Simulation summary

[DFT-PBEsol] AlF6NiTl (No. 149), (0001) plane strained biaxially by +3.6%: average volume per atom = 16 Å^3/atom
[DFT (LDA)] GaGdHg (No. 194), uniaxial [1-100] strain of +2%: net magnetic moment μ = 2.4 μB/atom
[SCAN] Al2AsB3P4 (No. 160), (0001) plane strained biaxially by -3% (remark: doubtful: the gap is so narrow that the bands may be crossed or inverted): calculated minimum direct energy gap = 1.543 eV
[r2SCAN+rVV10] PoPBr (P3m1): electron band mass = 0.18 m0
[HLE16] Br2Cl4STl2 (No. 139), using the Cs2SCl4Br2 cell parameters: hole conductivity effective mass (directional harmonic mean) = 2.911 m0
[DFT-r2SCAN] GaLa2NiO6 (No. 12), alternating spin-up and spin-down (001) planes: max. atomic spin moment ms = 0.888 μ_B, energy with respect to the ferromagnetically initialized state = 7.79 meV per Ni atom
[evGW0@r2SCAN] Ag2HgS3SeSi (No. 8): calculated minimum direct energy gap = 1.456 eV
[DFT-PBEsol] NaAgZnSnS4 (I-4), +2% biaxial strain in the (100) plane: E_strain = 2.347 meV atom⁻¹, mean in-plane stress (negative in compression) = 0.832 GPa
[DFT-PBEsol] CdMg2O4Zn (No. 12) (remark: without LO-TO splitting): highest optical phonon frequency at Γ = 538 1/cm
[DFT-r2SCAN] CuInSe2 (No. 160): density of states within about 0.4 eV of the Fermi energy = 0.127 states/eV per atom, configurational energy (P-4m2 ordering taken as zero) = 54.86 meV atom⁻¹
[DFT-HSE06] Cs2NiO6Te (No. 164), at p = 12 GPa: average volume per atom = 15 Å^3/atom
[HSEsol] AlV2 (No. 139): density of states within about 0.2 eV of the Fermi energy = 0.481 states/eV per atom, average Fermi velocity = 4.650 10⁵ m/s, Hill shear modulus = 109.8 GPa, VRH-averaged elastic modulus E = 272.2 GPa, elastic tensor component C11 = 294.1 GPa, elastic tensor component C12 = 150.5 GPa
[SevenNet-0 (machine-learned potential)] PbSe4Sn2Zn (No. 25) (remark: without LO-TO splitting): highest optical phonon frequency at Γ = 181 1/cm
[DFT-PBEsol] KLiMg3O4 (No. 8): ΔEf = -2.3 eV atom⁻¹
[DFT-HSE06] HgPb2Se4Sn (No. 10) (remark: doubtful: it includes the strain energy of another functional's geometry): ΔEf = -0.4 eV atom⁻¹
[DFT-HSE06] Cd3S3TeZn (No. 156), uniaxial [11-20] strain of +2%: calculated minimum direct energy gap = 0.593 eV
[DFT-PBEsol] CsRbK2Ca4P4 (I4mm): hole conductivity effective mass (directional harmonic mean) = 0.820 m0
[GAM] PbSn3 (No. 122): average volume per atom = 32 Å^3/atom
[DFT-r2SCAN] CoFe (No. 164): ΔEf = -0.2 eV atom⁻¹
[LAK] AlMoN2 (No. 164), using the CrMoN2 cell parameters: density of states within about 0.2 eV of the Fermi energy = 0.265 states/eV per atom, average Fermi velocity = 6.299 10⁵ m/s
[v2-sregTM] HfZrV2Se8 (P2/m): net magnetic moment μ = 0.2 μB/atom
[HISS] AsBiPbSe5 (No. 2): average volume per atom = 29 Å^3/atom
[EAM (force field)] A15 AuTa3, uniaxial [110] strain of +2.4%: average volume per atom = 19 Å^3/atom [experimental value: unstrained AuTa3 (Pm-3n): volume = 17.78 Å³/atom (diffraction)]
[SCAN] Br2Cl2K2Zn (No. 139): calculated minimum direct energy gap = 3.457 eV
[OFR2] SnU (No. 221): density of states within about 0.2 eV of the Fermi energy = 1.948 states/eV per atom, average Fermi velocity = 1.760 10⁵ m/s, spin polarization around the Fermi energy = 71.04 %, max. atomic spin moment ms = 2.827 μ_B, total-energy difference E − E_P4/mmm = -22.03 meV atom⁻¹
[DFT-HSE06] Al4Hf2Y (No. 139), (001)-plane biaxial strain: +1.6%, cell clamped out of plane: calculated band gap = 0.0 eV
[DFT-r2SCAN] NaAu3VTe4 (P-43m): average volume per atom = 30 Å^3/atom
[TM] CoNi2PtSi5 (No. 44), (001) plane strained biaxially by +4.5%: density of states within about 0.2 eV of the Fermi energy = 0.422 states/eV per atom
[AM05] Tl3WO3F3 (R3) (remark: doubtful: it includes the strain energy of another functional's geometry): ΔEf = -1.9 eV atom⁻¹
[DFT-HSE06] AsPu (No. 225): calculated band gap = 0.0 eV
[DFT (LDA)] Ni3Au8 (C2/m) (remark: doubtful: it includes the strain energy of another functional's geometry): ΔEf = 0.1 eV atom⁻¹
[vdW-DF2] CdO (No. 186): ΔEf = -1.4 eV atom⁻¹ [experimental value: CdO (monteponite, Fm-3m): formation enthalpy = -61.7 kcal/mol (298 K)]